## Cd3HgSeTe3 [#160]
r2SCAN meta-GGA results
mean atomic volume: 34 Å3/atom

## BaCu2O2 [I41/amd]
HSE06 hybrid DFT results
mean atomic volume: 17 Å3/atom
observed: volume = 16.48 Å³/atom (diffraction)

## ordered ZnS0.5Se0.5 [#122], +0.5% biaxial strain in the (110) plane
r2SCAN-L results
mean atomic volume: 21 Å3/atom

## HgS [Pmmn]
r2SCAN meta-GGA results
mean atomic volume: 28 Å3/atom
observed: HgS (F-43m): volume = 25.05 Å³/atom (diffraction)

## In3Ni2 [#71]
PET-OMat-S (machine-learned potential) results
mean atomic volume: 19 Å3/atom
observed: In3Ni2 (P-3m1): volume = 17.65 Å³/atom (diffraction)

## La2S2Se [Immm]
PET-OMAD-S (machine-learned potential) results
mean atomic volume: 33 Å3/atom

## Al2B3As3Sb2 [#44], at 16 GPa
HISS results
mean atomic volume: 16 Å3/atom

## Mo3Co [Pm-3n]
r2SCAN meta-GGA results
remark: doubtful
mean atomic volume: 14 Å3/atom

## K2Pb2S3 [#12]
r2SCAN+SOC results
mean atomic volume: 32 Å3/atom

## Hf3S2Se3Te [#156], -0.8% biaxial strain in the (0001) plane
r2SCAN+D3(BJ) results
mean atomic volume: 25 Å3/atom

## Ga4AlP2Sb3 [#8]
r2SCAN meta-GGA results
mean atomic volume: 25 Å3/atom

## LaAu5F8 [I-4m2]
HSE06 hybrid DFT results
mean atomic volume: 20 Å3/atom

## Pt4TiGa3Ge4 [#215]
r2SCAN meta-GGA results
mean atomic volume: 18 Å3/atom

## BaSr2Zn [#139]
HISS results
mean atomic volume: 46 Å3/atom

## InAl2As3 [#44]
HSE06 hybrid DFT results
mean atomic volume: 25 Å3/atom

## HfSnGe2O8 [#47]
PET-MAD-S 1.6 (machine-learned potential) results
mean atomic volume: 11 Å3/atom

## Cs4Sn3PbSb4 [#156]
r2SCAN meta-GGA results
mean atomic volume: 42 Å3/atom

## MgGaPd2 [Fm-3m]
rVV10 results
mean atomic volume: 16 Å3/atom

## ordered Sc0.5Al0.5N [#123], +0.8% biaxial strain in the (001) plane
r2SCAN meta-GGA results
mean atomic volume: 10 Å3/atom

## Ca6Se4S [C2]
r2SCAN+D4 results
mean atomic volume: 27 Å3/atom

## Hf2PdAg [P4/mmm]
r2SCAN meta-GGA results
mean atomic volume: 19 Å3/atom

## SrLi2GeS2Se2 [#5], +1% biaxial strain in the (001) plane
GGA-PBEsol results
mean atomic volume: 22 Å3/atom

## CsIrSe2 [#194]
rSCAN results
mean atomic volume: 25 Å3/atom

## PtS2Cl2 [#12]
PET-MAD-S 1.6+D3(BJ) (machine-learned potential) results
mean atomic volume: 21 Å3/atom

## MoCu2 [#227]
r2SCAN-L results
mean atomic volume: 13 Å3/atom

## Ba2LaO3F [#129]
HSE06 hybrid DFT results
mean atomic volume: 21 Å3/atom

## beryllium oxide [#176]
r2SCAN meta-GGA results
mean atomic volume: 8 Å3/atom
observed: BeO (P63mc): volume = 6.90 Å³/atom (diffraction)

## TaMoRu4Rh2 [#123]
r2SCAN meta-GGA results
mean atomic volume: 14 Å3/atom

## HfSiO4 [I41/amd]
r2SCAN+D3(BJ)-ATM results
mean atomic volume: 11 Å3/atom
observed: volume = 10.73 Å³/atom (diffraction)

## Nb2WRuC4 [#156]
PET-OMat-S (machine-learned potential) results
mean atomic volume: 11 Å3/atom

## ZnScS2 [R-3m]
HISS results
mean atomic volume: 17 Å3/atom

## silicon carbide [#156], -3% uniaxial strain along [11-20]
AM05 results
mean atomic volume: 10 Å3/atom
observed: unstrained SiC (51-layer polytype, R3m): volume = 10.34 Å³/atom (diffraction)